Benchmark for C4H6F4Li2N2O11S4 (P-1)

Volume: calculated: r2SCAN+rVV10 11.85 Å³/atom | measured: 12.76 Å³/atom (223 K, diffraction)